DFT results

formula; symmetry; system; functional; remark; result; experiment
Cd3S2Te; Imm2; (010) surface, thickness t = 19.3 Å; DFT (PBEsol); -; computed bandgap 0.77 eV; -
Cd5S4Se2Zn; Pmm2; Zn_Cd⁰ (next to 3 S and 1 Se), 24-atom cell, μ_i = μ_i(pure element); HSE06 hybrid DFT; doubtful: it includes the strain energy of another functional's geometry; defect formation enthalpy ΔH_f -0.28 eV; -
Hf3TiIr12; P4/mmm; neutral Hf vacancy (site 1 of 2), 32-atom cell, from the pure elements; DFT (PBEsol); -; defect formation enthalpy ΔH_f 6.32 eV; -
triclinic CuO4W; -; -; SevenNet-l3i5 (machine-learned potential); not the ground state; average volume per atom 11.9 Å^3/atom; volume 11.10 Å³/atom (diffraction)
AlMg3Sr4; P4/mmm; Al_i⁰, 32-atom cell, μ_i = μ_i(pure element); r2SCAN meta-GGA; -; defect formation enthalpy ΔH_f 0.98 eV; -
Fe3MnSe4; P-42m; -; HSE03; -; maximum site-projected spin moment 3.789 μ_B; -
AsGa6In2Sb7; Cm; Vac_Ga⁰ (site 5 of 6), 48-atom supercell; r2SCAN0; -; computed gap between the highest occupied and lowest unoccupied levels 0.000 eV; -
SrTcO3; C2/m; (100) surface, 6.1 Å film; HSE06 hybrid DFT; -; "mean nearest-neighbour (NN) spacing 1.979 Å; extent of the slab's atomic coordinates along the surface normal 3.709 Å; shortest interatomic distance d_min 1.801 Å"; -
PtSc3Si2Zn3; P-62m; (10-10) surface, thickness t = 16.9 Å; r2SCAN meta-GGA; -; surface energy per unit area 1.63 J/m^2; -
InTaO4; I41md; neutral O vacancy (next to 1 In and 2 Ta), 24-atom cell; r2SCAN meta-GGA; -; "avg. 1NN radial relaxation around the defect (+ outward, − inward) -0.112 Å; largest displacement of a host atom 0.824 Å"; -
AlAs2Na3; Ibam; Se_As, 1 of 16 replaced; r2SCAN+rVV10; doubtful: it includes the strain energy of another functional's geometry; substitutional energy -0.09 eV; -
O3Sb2; P21/c; -; r2SCAN meta-GGA; doubtful: it includes the strain energy of another functional's geometry; formation enthalpy -1.40 eV atom⁻¹; O3Sb2 (phase not stated): formation enthalpy -708.8 kJ/mol (298 K)
K2CdSnS4; C2; neutral S vacancy (site 1 of 2), 32-atom cell, from the pure elements; HSE06 hybrid DFT; -; defect formation enthalpy ΔH_f 1.81 eV; -
AgO6Ra2Re; Fm-3m; -; r2SCAN meta-GGA; -; formation enthalpy -2.14 eV atom⁻¹; -
Bi5TeY6; C2/m; -; r2SCAN+D3(BJ); -; average volume per atom 30.7 Å^3/atom; -
Sn2Ta; P6222; (0001) surface, thickness t = 12.3 Å; DFT-LDA; doubtful: it includes the strain energy of another functional's geometry; surface energy per unit area 1.53 J/m^2; -
AgBaMg; -; thin (001)-oriented layer, approximately 9 Å thick, indexed in the ordered unit cell, with Sr on the outermost Ba sites; DFT (PBEsol); -; "mean nearest-neighbour (NN) spacing 2.954 Å; thickness between the outermost atoms 7.744 Å; nearest-neighbour distance from a substitution site to the rest of the slab 3.262 Å"; -
Ga3Mg4Pt2; C2/m; (001) surface, thickness t = 10.9 Å; DFT-LDA; doubtful: it includes the strain energy of another functional's geometry; surface energy per unit area 1.21 J/m^2; -
CoPt3; Pm-3m; Cd_Pt, 1 of 24 replaced; DFT (PBEsol); -; "density of electronic states g(E) within roughly 0.4 eV on either side of the Fermi level 1.294 states/eV per atom; spin polarisation in the vicinity of the Fermi level -46.12 %; total magnetization of the cell 21.52 μ_B; maximum site-projected spin moment 1.901 μ_B"; -
FeIr2Pd; R-3m; (11-20) surface, thickness t = 6.7 Å; SevenNet-l3i5 (machine-learned potential); -; surface energy per unit area 1.74 J/m^2; -
C3TaVW; P3m1; -; PET-OMAD-S (machine-learned potential); -; average volume per atom 10.0 Å^3/atom; -
A-type O3Pm2; -; Vac_O⁰ (4-fold site), 30-site supercell, μ_O at the O-rich limit; DFT (PBEsol); -; defect formation enthalpy ΔH_f 6.51 eV; -
Ag3Al7; C2/m; (110) surface, 11.5 Å film; HSE06 hybrid DFT; doubtful: it includes the strain energy of another functional's geometry; surface energy per unit area 0.90 J/m^2; -
BrI5Ir2; Cm; -; HSE06 hybrid DFT; doubtful: it includes the strain energy of another functional's geometry; alloy formation enthalpy from the C2/m parent compounds IrI3 and IrBr3 4.016 meV/atom; -
Co3Ni2Si5; P4/mmm; (110) surface, 7.9 Å film; r2SCAN meta-GGA; -; surface energy per unit area 0.77 J/m^2; -
C2NY6; C2/m; Vac_C⁰, 36-atom supercell; HSE06 hybrid DFT; doubtful: the average over energy may be far from the value at the Fermi level itself, and can even change the other way; density of electronic states g(E) within roughly 0.4 eV on either side of the Fermi level 0.549 states/eV per atom; -
Co4Ni5; I4/mmm; (001) surface, thickness t = 6.9 Å; MACE-MPA-0 (machine-learned potential); -; surface energy per unit area 2.52 J/m^2; -
LaPd2SbP; P4/nmm; (100) surface, 8.9 Å film; DFT (PBEsol); -; surface energy per unit area 1.05 J/m^2; -
O2V; I4/m; (100) surface, thickness t = 10.0 Å; r2SCAN meta-GGA; -; electron work function 5.91 eV; O2V (P21/c): work function 4.81 eV
F6MoV; R-3; -; r2SCAN meta-GGA; doubtful; conduction-band effective mass 2.44 mₑ; -
Cd2GeSe4; I-42m; -; PET-MAD-S 1.6 (machine-learned potential); -; "C44 22.60 GPa; VRH Poisson's ratio 0.283; speed of sound (longitudinal, polycrystalline) 3.100 km/s; transverse elastic wave velocity in the polycrystal 1.705 km/s; Debye temperature derived from elastic moduli 184.9 K"; -
KNa2P; Fm-3m; -; DFT-LDA; -; conduction-band effective mass 0.10 mₑ; -